With r2SCAN, we obtain for BCCr4 (space group P4/mbm) a lattice constant a of 5.033 Å, a lattice constant c of 8.544 Å, a density of 7.082 g/cm³ and a mean distance to the nearest neighbour of 2.103 Å.
With HSE06, we obtain for InBi (space group P-6m2) (+1% uniaxial strain along [0001]) (remark: doubtful: it relaxed to a cell whose proportions differ from the given one's by over 8%) a theoretical band gap of 0.0 eV.
Calculations on AsS4Y6 (space group Cmcm) (on the lattice of Sc6AsS4) with HSE06 yield a theoretical band gap of 0.0 eV.
With HSE06, we obtain for ClF6K (space group R-3m) (-0.8% biaxial strain in the (11-20) plane) a lattice constant a of 5.401 Å, a lattice constant c of 14.75 Å, a density of 2.502 g/cm³, a mean distance to the nearest neighbour of 1.930 Å, a shortest distance from K to its first shell of neighbours of 3.051 Å and a longest distance from K to its first shell of neighbours of 3.085 Å.
With MACE-MPA-0 (machine-learned potential), we obtain for Sc2SbTe (space group R-3m) an elastic constant C44 of 47.74 GPa, a Poisson's ratio (Hill average) of 0.254, a longitudinal speed of sound in a polycrystal of 4.438 km/s, a transverse speed of sound in a polycrystal of 2.548 km/s and an elastic Debye temperature of 285.4 K.
With PET-OMAD-S (machine-learned potential), we obtain for Ge6S3Se2Te (space group Cm) (-2.4% biaxial strain in the (001) plane) a volume of 21 Å³/atom.
In experiments on C22H16N2 (P21/c), the volume is 10.29 Å³/atom (120 K, diffraction). With HSE06+D3, we obtain for C22H16N2 (space group P21/c) a volume of 10 Å³/atom.
With PET-OMAD-S (machine-learned potential), we obtain for ordered Sn2.5Ge1.5C (space group R3m) a lowest optical phonon at the zone centre (negative if imaginary) of 27.12 cm⁻¹.
Calculations on lanthanum aluminum tungsten oxide (LaAlWO6) (space group P312) with GAM (remark: doubtful) yield a hole mass (harmonic mean over directions) of 2.338 m_e.
With r2SCAN, we obtain for YLuSb (space group P4/nmm) an elastic constant C33 of 153.1 GPa, an elastic constant C44 of 37.66 GPa, a Poisson's ratio (Hill average) of 0.248, a longitudinal speed of sound in a polycrystal of 3.970 km/s, a transverse speed of sound in a polycrystal of 2.299 km/s and an elastic Debye temperature of 252.5 K.
With MACE-MPA-0 (machine-learned potential), we obtain for CsRb2ReO4 (space group I-42m) an elastic constant C44 of 5.46 GPa, a Poisson's ratio (Hill average) of 0.365, a longitudinal speed of sound in a polycrystal of 2.928 km/s, a transverse speed of sound in a polycrystal of 1.350 km/s and an elastic Debye temperature of 160.9 K.
Calculations on Cu2HfSSe2 (space group C2/m) with r2SCAN yield a theoretical smallest direct gap of 0.909 eV.